{"compound": "BiSbSe2Te", "system": "atomically thin sheet", "method": "PBEsol", "calculated minimum vertical band gap [eV]": 1.123}
{"compound": "monoclinic GaAlO3", "system": "+2.25% shear deformation between [001] and [010]", "method": "LDA", "calculated minimum vertical band gap [eV]": 3.421, "lab value": "GaAlO3 (alloy, R-3c): band gap 6.45 eV (film, XPS energy-loss onset)"}
{"compound": "cubic CsPbBr3", "space_group": "No. 221", "system": "+1.5% shear deformation between [110] and [001]", "method": "PBEsol+D3(BJ)", "calculated minimum vertical band gap [eV]": 1.547}
{"compound": "As4SSe3I4", "space_group": "Pm", "method": "PBEsol+D3(BJ)", "calculated minimum vertical band gap [eV]": 1.105}
{"compound": "Pb2SSe", "space_group": "Pmm2", "system": "+1% uniaxial strain along [010]", "method": "HSE06", "remark": "doubtful: the step to a band edge, which was taken from another method's bands, may not hold here", "calculated minimum vertical band gap [eV]": 1.002, "lab value": "unstrained PbS0.5Se0.5 (alloy, Fm-3m): band gap 0.33 eV (300 K)"}
{"compound": "SiSn", "space_group": "P63mc", "method": "HSE06", "calculated minimum vertical band gap [eV]": 0.762}
{"compound": "Pb2ZrTiO6", "space_group": "Pmm2", "method": "PBE", "calculated minimum vertical band gap [eV]": 2.226}
{"compound": "PbSn3O4", "system": "atomically thin sheet, uniaxial ε = +2.4% along the shortest lattice translation", "method": "LDA", "calculated minimum vertical band gap [eV]": 2.580}
{"compound": "PbMg3S4", "space_group": "No. 160", "system": "at a pressure of 3 GPa", "method": "PBE", "calculated minimum vertical band gap [eV]": 1.714}
{"compound": "ordered In0.5Sc0.5N", "space_group": "No. 33", "method": "vdW-DF", "calculated minimum vertical band gap [eV]": 2.483}
{"compound": "Th2FeS5", "space_group": "No. 15", "system": "spin-restricted", "method": "LDA", "calculated minimum vertical band gap [eV]": 0.195}
{"compound": "ordered In0.6Ga0.4N", "space_group": "No. 160", "method": "HSE06", "calculated minimum vertical band gap [eV]": 0.896}